First-principles data

monoclinic calcium hafnium antimonide CaHfSb$_{2}$ (Cm) was studied in HSE06, where its calculated band gap equals 0.0 eV.

Within HSE06, orthorhombic Al$_{3}$GaN$_{2}$AsSb (Pmm2) is found to have a calculated band gap of 0.0 eV.

trigonal rubidium gold sulfide RbAu$_{3}$S$_{2}$ (P-3m1) was studied in B1WC, where its calculated band gap equals 2.9 eV.

Within PBEsol, tetragonal strontium copper zinc oxide Sr$_{2}$CuZnO$_{4}$ (P4/mmm) (under biaxial strain of -1% in the (001) plane) is found to have a calculated band gap of 0.0 eV.

Within HSE06, hexagonal Ni-Sn compound Ni$_{2}$Sn$_{3}$ (P6$_{3}$/mmc) is found to have a calculated band gap of 0.0 eV.

WNi4Cu (F-43m) was studied in HSE06, where its calculated band gap equals 0.0 eV.

orthorhombic LaScO3 (Pnma) (-0.8% biaxial strain in the (001) plane) was studied in HSE06, where its calculated band gap equals 5.8 eV. As measured, unstrained LaScO3 (Pnma) has a band gap of 6.0 eV (onset of optical conductivity).

Pt4InGa3Ge4 (P-43m) was studied in r²SCAN+SOC, where its calculated band gap equals 0.0 eV.

Within PBEsol+D3(BJ), chalcopyrite CdGeAs$_{2}$ is found to have a calculated band gap of 0.0 eV. In the lab, it shows a band gap of 0.53 eV.

orthorhombic Sc$_{4}$Se$_{3}$SCl$_{4}$ (Fmm2) was studied in r²SCAN+D3(BJ), where its calculated band gap equals 1.8 eV.

BeCdSe2 (Pmn21) was studied in GW (G₀W₀@PBE), where its calculated band gap equals 2.4 eV.

rhombohedral Cd$_{3}$GeI$_{8}$ (R-3m) was studied in RS-DDH+SOC, where its calculated band gap equals 2.7 eV.